Te (space group Pm-3m), -1.2% biaxial strain in the (001) plane by PBEsol -> mean Fermi velocity 16.12 10⁵ m/s, mean in-plane stress, positive in tension -1.580 GPa
VSiC2 (space group P3m1) by PET-OMat-S (machine-learned potential) -> shear modulus (Hill average) 85.40 GPa, Young's modulus (Hill average) 223.6 GPa, elastic constant C11 340.8 GPa, elastic constant C12 115.5 GPa, elastic constant C13 121.8 GPa, elastic constant C33 358.7 GPa
cubic niobium aluminum phosphide (Nb6AlP) (space group Pm-3) by MS2 -> density of states within about 0.2 eV of the Fermi level 1.076 states/eV per atom
In7P2As5 (space group R3m) by PET-OMat-S (machine-learned potential) (remark: without LO-TO splitting) -> highest zone-center phonon 299 cm-1
hexagonal close-packed Ru, at 4 gigapascals by PBEsol -> theoretical band gap 0.0 eV [experiment: Ru (P63/mmc) at ambient pressure: band gap = 0 eV (a metal, no gap)]
orthorhombic GeNiPdSi (space group Pmm2), at 3 gigapascals by PBE -> longest distance from Pd to its first shell of neighbours 2.837 Å, change in volume -2.069 %
cubic ruthenium silicide (RuSi) (space group Fm-3m) by SCAN -> mean Fermi velocity 3.778 10⁵ m/s, energy relative to the P213 structure 759.9 meV/atom
HfAlB4 (space group Pmmm) by PET-OMat-S (machine-learned potential) -> bulk modulus 199 GPa
trigonal lead mercury zinc sulfide (PbHgZn6S8) (space group P3m1) by PET-MAD-S 1.6 (machine-learned potential) -> lowest optical phonon at the zone centre (negative if imaginary) -32.71 cm⁻¹
monoclinic hafnium ruthenium nitride (HfRuN) (space group Pm), fixed HfZrN cell by r2SCAN (remark: doubtful: a control may not isolate what it is meant to, or may not be quite as described) -> density of states within about 0.4 eV of the Fermi level 0.528 states/eV per atom
pyrophanite (MnO3Ti), uniaxial ε_[0001] = +2%, ε_⊥ = 0 by MACE-MPA-0 (machine-learned potential) -> energy relative to the unstrained cell 3.459 meV/atom, uniaxial stress, positive in tension 4.820 GPa
TaSnS4, sheet, +1% biaxial strain in its plane by PET-MAD-S 1.6 (machine-learned potential) -> energy relative to the unstrained cell 1.782 meV/atom, mean in-plane stress, positive in tension 0.736 N/m
cubic Ag-Zn compound Ag5Zn8 (space group I-43m), [111] axis strained uniaxially by +1.5% by PBEsol -> theoretical band gap 0.0 eV [experiment: unstrained Ag5Zn8 (I-43m): band gap = 0 eV (metallic, no gap)]
cubic ordered NaTa0.5Nb0.5O3 (space group Fm-3m) by WC -> electron effective mass 0.40 m_e
In3Al5N8 (space group P3m1), +4.5% uniaxial strain along [0001] by PBEsol -> volume 13 Å³/atom
h-BN (space group P6_3/mmc) by r2SCAN+rVV10 -> volume 9 Å³/atom [experiment: volume = 9.04 Å³/atom (diffraction)]
trigonal yttrium aluminum gallium nitride (YAl3Ga2N6) (space group P3m1) by MACE-MPA-0 (machine-learned potential) (remark: without LO-TO splitting) -> highest zone-center phonon 707 cm-1
monoclinic bismuth antimonide (Bi3Sb5) (space group Cm), Cm configuration, 58% heteroatomic pairs by PBE+D3(BJ) -> energy relative to the R3m order 7.850 meV/atom
tetragonal ordered ZnS0.8Se0.2 (space group I-4m2) by PBEsol -> volume 20 Å³/atom
monoclinic AlAs3PSb3 (space group Pm) by PBEsol -> formation energy 0.0 eV/atom
CuPt-ordered InP0.5As0.5 (space group R3m) by PET-OMat-S+D3(BJ) (machine-learned potential) -> volume 27 Å³/atom
B4 OZn by LDA -> lowest optical phonon at the zone centre (negative if imaginary) 89.16 cm⁻¹
orthorhombic calcium indium nitride (Ca2InN) (space group Cmcm) by PBE -> lattice constant a 3.510 Å, lattice constant b 20.42 Å, lattice constant c 5.012 Å, density 3.864 g/cm³, mean distance to the nearest neighbour 2.533 Å [experiment: a = 3.532, b = 20.204, c = 4.969 Å (diffraction, on the paper's own axes); Ca2InN (orthorhombic): density = 3.915 g/cm³ (single crystal, 160 K, X-ray density from lattice parameters)]
wurtzite MgO (space group P63mc) by PBEsol -> bulk modulus 114 GPa [experiment: MgO (periclase, Fm-3m): bulk modulus = 163 GPa (adiabatic)]
rock salt CsI by PBE+D3(BJ) -> mean electronic relative permittivity 2.800, long-wavelength refractive index (mean over directions) 1.673, birefringence (extraordinary less ordinary index) 0.000 [experiment: CsI (Pm-3m): electronic permittivity = 3 (table mostly at 300 K), refractive index = 1.84 (emission peak 420 nm)]
rhombohedral copper chromium sulfide (CuCrS2) (space group R3m), (0001) biaxial strain, ε = +2% by PBEsol+U -> largest spin moment on one atom 3.176 μB [experiment: unstrained CuCrS2 (R3m): ordered moment = 2.37 μB (for Cr, by neutron diffraction)]
SnSi5 (space group P3m1) by r2SCAN (remark: doubtful: it includes the strain energy of another functional's geometry) -> formation energy 0.1 eV/atom
trigonal Cr-Fe-Bi compound CrFeBi2 (space group P-3m1), fixed CrFeSb2 cell by LDA (remark: doubtful: the run may have ended in a false, metastable or unconverged electronic or spin state) -> magnetic moment 0.0 μB/atom
orthorhombic GePtSiTi (space group Pmn2_1), [100] axis strained uniaxially by +3% by r2SCAN -> longest distance from Ge to its first shell of neighbours 2.719 Å, mean transverse strain -0.969 %
orthorhombic aluminum scandium nitride (AlSc2N3) (space group Immm) by PBE -> theoretical smallest direct gap 1.623 eV
rhombohedral magnesium manganese aluminum selenide (Mg2Mn3AlSe8) (space group R-3m), (11-20) biaxial strain, ε = +2% by PBEsol -> strain normal to the (11-20) plane -1.896 %
orthorhombic ordered Cd0.25Mg0.75S0.5Se0.5 (space group Cmm2) by PBEsol -> longest distance from Se to its first shell of neighbours 2.617 Å